Ba1 F3 In1 (space group Pm-3m)
functional: PBE
ρ: 4.681 g cm⁻³
mean NN distance: 2.591 Å
a: 4.786 Å
mean distance between the indium site and the 6 closest atoms: 2.393 Å

VO$_2$ (vanadium dioxide) (space group Pnma, No. 62)
functional: MACE-MPA-0 (machine-learned potential)
remark: doubtful: it relaxed to a cell whose proportions differ from the given one's by over 8%
total-energy difference E − E_C2/m: 30.67 meV per atom

WMoTe4 (space group Pm)
functional: PBE+D3(BJ)
cell volume per atom: 24.3 Å^3/atom

YAlN2 (space group R-3m)
functional: r2SCAN
calculated direct band gap: 2.537 eV

tau-phase Tm$_2$Ni$_{21}$B$_6$
functional: PBE
cell volume per atom: 10.3 Å^3/atom
lab value: volume = 10.36 Å³/atom (diffraction)

half-Heusler LuNiSb (space group F-43m)
functional: LDA
calculated direct band gap: 1.221 eV

6H-silicon carbide, initial symmetry P63mc, configuration 2
functional: Vashishta (force field)
E − E(P63mc, form 1): 2.37 meV per atom

SnSiO4 (space group Cc)
functional: PBE
minimum first-shell distance around Si: 1.624 Å
longest Si bond length in the first coordination shell: 1.642 Å

Ag3Cu3SnSb (space group Pmm2), at 4 GPa
functional: PBEsol
longest Ag bond length in the first coordination shell: 3.008 Å
(V − V$_0$)/V$_0$: -3.374 %

GeSi$_2$S (space group Cm, No. 8), at a pressure of 1.5 GPa
functional: rev-vdW-DF2
D(E) averaged from about 0.4 eV below to about 0.4 eV above E$_F$: 0.197 states/eV per atom

In2VCS (space group P-6m2)
functional: r2SCAN
D(E) averaged from about 0.2 eV below to about 0.2 eV above E$_F$: 0.367 states/eV per atom
spin polarisation of the electronic states near the Fermi level: 50.11 %
largest local magnetic moment (spin contribution): 1.237 μB

HfNbCN (space group P3m1, No. 156)
functional: PBE
enthalpy of formation: -1.07 eV per atom

ordered In$_{0.5}$Ga$_{0.5}$P (space group P3m1, No. 156), +3% uniaxial strain parallel to [11$\bar{2}$0]
functional: PBE+D3(BJ)
cell volume per atom: 23.6 Å^3/atom

WZ indium arsenide
functional: r2SCAN
isotropic shear modulus μ (Hill approximation): 28.32 GPa
VRH Young's modulus: 72.93 GPa
second-order elastic constant C$_{11}$: 98.84 GPa
second-order elastic constant C$_{12}$: 41.95 GPa
second-order elastic constant C$_{13}$: 29.63 GPa
second-order elastic constant C$_{33}$: 115.1 GPa
lab value: InAs (F-43m): Young's modulus = 74 GPa; InAs (zincblende, F-43m): shear modulus = 31.4 GPa (isotropic polycrystal average)

Sb$_2$SeTe$_2$, 2D sheet
functional: PBE
remark: doubtful
CBM depth below vacuum: 4.76 eV

TiRuO$_4$ (space group P2$_1$/c, No. 14), at a pressure of 10 GPa
functional: rSCAN
D(E) averaged from about 0.4 eV below to about 0.4 eV above E$_F$: 0.398 states/eV per atom
spin polarisation of the electronic states near the Fermi level: -68.33 %
largest local magnetic moment (spin contribution): 1.463 μB

Co$_{11}$ZnO$_{16}$ (space group P$\bar{4}$m2, No. 115)
functional: PBE+U
magnetization M: 0.11 Bohr magnetons per atom

S2 Te2 V1 W1 (space group P3m1)
functional: rVV10
remark: doubtful: it includes the strain energy of another functional's geometry
enthalpy of formation: -0.45 eV per atom

ordered WSe$_{0.5}$Te$_{1.5}$ (space group P3m1, No. 156), biaxially strained by +1.2% in the (0001) plane
functional: rVV10
a: 3.576 Å
unit cell dimension c: 13.90 Å
ρ: 8.945 g cm⁻³
mean NN distance: 2.716 Å
minimum first-shell distance around Se: 2.615 Å
longest Se bond length in the first coordination shell: 2.615 Å

LaFeO$_3$ (lanthanum ferrite) (space group Pm$\bar{3}$m, No. 221), at a pressure of 20 GPa
functional: PBEsol
a: 3.702 Å
ρ: 7.948 g cm⁻³
mean NN distance: 2.004 Å
mean distance between the lanthanum site and the 12 closest atoms: 2.617 Å
lab value: LaFeO3 (orthorhombic perovskite, Pbnm setting, Pnma) at ambient pressure: density = 6.656 g/cm³ (X-ray density)

CuSbPCl (space group P3m1, No. 156), biaxially strained by -1.5% in the (0001) plane
functional: r2SCAN+D3(BJ)
calculated direct band gap: 0.906 eV

Sr$_{11}$Eu$_3$Sn$_3$P$_{12}$ (space group R3, No. 146)
functional: PBE+U
cell volume per atom: 28.0 Å^3/atom

Cs$_4$SeS$_4$ (space group P$\bar{4}$3m, No. 215), biaxially strained by +3% in the (111) plane
functional: PBEsol
energy difference ΔE with respect to the unstrained lattice: 3.719 meV per atom
avg. in-plane stress (+ = tension): 0.520 GPa

zinc-blende lead telluride
functional: PBE
E − E$_{rocksalt}$: 189.6 meV per atom

AgZnN (space group P6$_3$/mmc, No. 194)
functional: PBE+D3(BJ)
calculated E$_g$: 0.00 eV

ordered Ba$_{0.5}$Sr$_{0.5}$TiO$_3$ (space group P4mm, No. 99), biaxially strained by +1.6% in the (001) plane
functional: PBE
perpendicular strain ε$_⊥$ along the (001) normal: -1.970 %

MnFeB$_8$ (space group P2/m, No. 10), +2.25% [100]/[010] shear strain
functional: LDA
magnetization M: 0.04 Bohr magnetons per atom

Ni$_2$H (space group R$\bar{3}$m, No. 166), +1% uniaxial strain parallel to [0001]
functional: PBE
D(E) averaged from about 0.2 eV below to about 0.2 eV above E$_F$: 1.170 states/eV per atom
average Fermi velocity: 2.151 10⁵ m/s
spin polarisation of the electronic states near the Fermi level: -53.88 %
largest local magnetic moment (spin contribution): 0.218 μB
energy difference ΔE with respect to the unstrained lattice: 0.583 meV per atom
applied uniaxial stress (σ > 0 for tension): 2.341 GPa

D023 zirconium trialuminide (space group I4/mmm, No. 139)
functional: optB88-vdW
cell volume per atom: 17.5 Å^3/atom
lab value: volume = 17.26 Å³/atom (diffraction)

Ir2PtCuAl8 (space group C222), +2.4% uniaxial strain along [001]
functional: PBEsol
energy difference ΔE with respect to the unstrained lattice: 3.919 meV per atom
applied uniaxial stress (σ > 0 for tension): 3.292 GPa

SnS (space group Pnma), on the lattice of SnSe
functional: rVV10
calculated direct band gap: 1.347 eV
lab value: unstrained SnS (alpha-SnS, orthorhombic Pnma): smallest direct gap = 1.3 eV (single crystal, 300 K, spectroscopic ellipsometry)

Ta2W3Nb (space group Cmm2)
functional: PBEsol
calculated E$_g$: 0.00 eV